Task: estimate the GGA-PBE result for ZrTiGe₂ (R3̄m).
Answer: density of states within about 0.2 eV of the Fermi energy 0.271 states/eV per atom

Task: estimate the GGA-PBEsol result for TaNb3N4 (Imm2).
Answer: density of states within about 0.2 eV of the Fermi energy 0.197 states/eV per atom

Q: What does GFN1-xTB (tight binding) give for PtMoS4 (P-3m1) (remark: doubtful: it relaxed to a cell whose proportions differ from the given one's by over 8%)?
A: The density of states within about 0.2 eV of the Fermi energy is 0.372 states/eV per atom, the Hill-averaged shear modulus GH is 8.89 GPa, the isotropic Young's modulus in the Voigt–Reuss–Hill (VRH) scheme is 25.16 GPa, the elastic constant C11 is 87.78 GPa, the elastic constant C12 is 33.06 GPa and the elastic constant C13 is 30.74 GPa.

Q: What does rev-vdW-DF2 give for FeB-type HfSi (-2% uniaxial strain along [100])?
A: The density of states within about 0.2 eV of the Fermi energy is 0.214 states/eV per atom, the E(ε) − E(0) is 4.040 meV/atom and the σ_uniaxial (tensile > 0) is -3.751 GPa.

Q: What does r²SCAN give for CaIr₂As₂ (I4/mmm) (on the lattice of CaCo2As2)?
A: The density of states within about 0.2 eV of the Fermi energy is 0.422 states/eV per atom.

Q: What does GGA-PBEsol give for Si₄CGe₃ (Amm2) (+0.8% uniaxial strain along [010]) (remark: doubtful)?
A: The density of states within about 0.2 eV of the Fermi energy is 0.135 states/eV per atom.

Q: What does GGA-PBEsol give for Ni₃Sn₂Bi₂ (C2/m)?
A: The density of states within about 0.2 eV of the Fermi energy is 0.455 states/eV per atom.

Task: estimate the GGA-PBE result for Ca₂Mg₂HfScGe₄ (Amm2) (+0.8% biaxial strain in the (001) plane).
Answer: density of states within about 0.2 eV of the Fermi energy 0.348 states/eV per atom

Task: estimate the GGA-PBE result for WMoSi₄ (C2/m) (+4.5% shear strain between [001] and [010]).
Answer: density of states within about 0.2 eV of the Fermi energy 0.089 states/eV per atom, E(ε) − E(0) 17.02 meV/atom and shear stress 8.772 GPa

Task: estimate the optB88-vdW result for CoNiSi₂ (Pmn2₁) (on the lattice of PtNiSi2).
Answer: density of states within about 0.2 eV of the Fermi energy 0.431 states/eV per atom

Task: estimate the SCAN result for HgCdSeTe (R3m).
Answer: density of states within about 0.2 eV of the Fermi energy 0.481 states/eV per atom and mean Fermi speed 5.290 10⁵ m/s

Task: estimate the DFT-LDA result for LiPd₂Sn (Fm3̄m).
Answer: density of states within about 0.2 eV of the Fermi energy 0.398 states/eV per atom and mean Fermi speed 8.667 10⁵ m/s

Q: What does SCAN give for beta-AuCd?
A: The density of states within about 0.2 eV of the Fermi energy is 0.239 states/eV per atom and the mean Fermi speed is 15.70 10⁵ m/s.

Q: What does DFT-LDA give for CrCTe (Pmn2₁) (-2% biaxial strain in the (010) plane)?
A: The density of states within about 0.2 eV of the Fermi energy is 0.410 states/eV per atom, the DOS spin polarization near EF is 56.61 % and the highest spin magnetic moment among all atomic sites is 2.537 Bohr magnetons.

Task: estimate the MS2 result for Hf₄ZnPbC₂ (P6̄m2).
Answer: density of states within about 0.2 eV of the Fermi energy 0.378 states/eV per atom

Task: estimate the r²SCAN result for Li₃Mg₃Ag₂ (Amm2).
Answer: density of states within about 0.2 eV of the Fermi energy 0.327 states/eV per atom

Q: What does r²SCAN give for Pd₄GeSi (P6̄m2)?
A: The density of states within about 0.2 eV of the Fermi energy is 0.438 states/eV per atom.

In experiments on CoPd (alloy, Fm-3m), the ordered moment is 2 μB (for Co, neutron diffuse scattering).
Q: What does LAK give for CoPd (P6̄m2)?
A: The density of states within about 0.2 eV of the Fermi energy is 0.857 states/eV per atom, the mean Fermi speed is 3.637 10⁵ m/s, the DOS spin polarization near EF is -74.67 % and the highest spin magnetic moment among all atomic sites is 2.122 Bohr magnetons.

Q: What does GGA-PBEsol give for NbMoN₂ (P6̄m2)?
A: The density of states within about 0.2 eV of the Fermi energy is 0.435 states/eV per atom, the mean Fermi speed is 4.973 10⁵ m/s, the Hill-averaged shear modulus GH is 196.9 GPa, the isotropic Young's modulus in the Voigt–Reuss–Hill (VRH) scheme is 498.8 GPa, the elastic constant C11 is 612.5 GPa and the elastic constant C12 is 190.4 GPa.

Task: estimate the GGA-PBE result for YNbPdZn (Pm).
Answer: density of states within about 0.2 eV of the Fermi energy 1.010 states/eV per atom and mean Fermi speed 1.790 10⁵ m/s

Q: What does GGA-PBEsol give for GeCSi₆ (R3) (-3% biaxial strain in the (0001) plane)?
A: The density of states within about 0.2 eV of the Fermi energy is 0.164 states/eV per atom.

Task: estimate the r²SCAN+rVV10 result for TiSe (P63/mmc).
Answer: density of states within about 0.2 eV of the Fermi energy 0.607 states/eV per atom

Task: estimate the GGA-PBE result for NbW₂Mo (Pmmm).
Answer: density of states within about 0.2 eV of the Fermi energy 0.413 states/eV per atom and mean Fermi speed 7.719 10⁵ m/s

Task: estimate the GGA-PBE result for AgMgAuSn (F4̄3m) (at 4.5 GPa).
Answer: density of states within about 0.2 eV of the Fermi energy 0.291 states/eV per atom and mean Fermi speed 8.780 10⁵ m/s

Task: estimate the GGA-PBE result for OsNBr (P-6m2).
Answer: density of states within about 0.2 eV of the Fermi energy 0.854 states/eV per atom

Q: What does PBE+SOC give for Si (P6₃/mmc)?
A: The density of states within about 0.2 eV of the Fermi energy is 0.405 states/eV per atom.

Q: What does GGA-PBEsol give for Fe₂RuPd₂Ni₃ (Pmm2) (+1.5% biaxial strain in the (010) plane)?
A: The density of states within about 0.2 eV of the Fermi energy is 1.072 states/eV per atom, the DOS spin polarization near EF is -12.80 % and the highest spin magnetic moment among all atomic sites is 3.110 Bohr magnetons.

Task: estimate the DFT-LDA result for HfNbN₂ (P6̄m2) (at 10 GPa).
Answer: density of states within about 0.2 eV of the Fermi energy 0.322 states/eV per atom and mean Fermi speed 4.877 10⁵ m/s

Task: estimate the BLYP result for MoCo2 (Fd-3m) (+1.5% uniaxial strain along [001], other dimensions held).
Answer: density of states within about 0.2 eV of the Fermi energy 1.650 states/eV per atom, DOS spin polarization near EF -23.09 % and highest spin magnetic moment among all atomic sites 0.632 Bohr magnetons

Task: estimate the PBE+D3 result for AuInO₂ (P4mm).
Answer: density of states within about 0.2 eV of the Fermi energy 0.601 states/eV per atom and mean Fermi speed 2.245 10⁵ m/s

Task: estimate the LAK result for SrAg2Si2 (I4/mmm).
Answer: density of states within about 0.2 eV of the Fermi energy 0.289 states/eV per atom

Task: estimate the r²SCAN result for PtCu₅Al₂ (R3̄m) (at 2 GPa).
Answer: density of states within about 0.2 eV of the Fermi energy 0.242 states/eV per atom